Formula & Space group & System & Theory & Magnetic moment [μB/atom] & observed \\
\hline
cubic CaPbCrNbO$_6$ & F$\bar{4}$3m, #216 & in the unit cell of SrPbCrNbO$_6$ & PBE0 & 0.30 & - \\
L10 CoPd & - & - & DFT (PBE) & 1.11 & CoPd (phase not stated): saturation moment per atom 1.16 μB \\
cubic Ca$_3$VO$_4$ & Pm$\bar{3}$m, #221 & - & DFT (PBE) & 0.00 & - \\
full-Heusler MnNi$_2$Ge & - & pressure: 7.5 GPa & DFT-LDA & 0.90 & - \\
MnPtNi2 & Pmm2 & +2% biaxial strain in the (001) plane & DFT (PBE) & 1.30 & - \\
VSnS$_4$ & - & 2D form & DFT (PBE) & 0.12 & - \\
B2 CoFe & - & - & DFT-LDA & 2.21 & saturation moment per atom 2.4 μB (nearly complete atomic order) \\
orthorhombic Li$_2$CuO$_2$ & Immm, #71 & - & PBE+D3(BJ) & 0.20 & saturation moment per atom 0.198 μB (single crystal, in a saturating field, 1.45 K, pulsed-field magnetization to 60 T) \\
KCdMn2F7 & Imma & - & r2SCAN meta-GGA & 0.00 & - \\
tetragonal Ba$_2$MnIn$_2$O$_6$ & I4/mmm, #139 & - & PBE+U & 0.40 & - \\
monoclinic SnReSe$_4$ & P2/m, #10 & - & rev-vdW-DF2 & 0.14 & - \\
Mo3ReS4Se4 & P3m1 & -2.25% isotropic strain within the (0001) plane & vdW-DF2 & 0.02 & - \\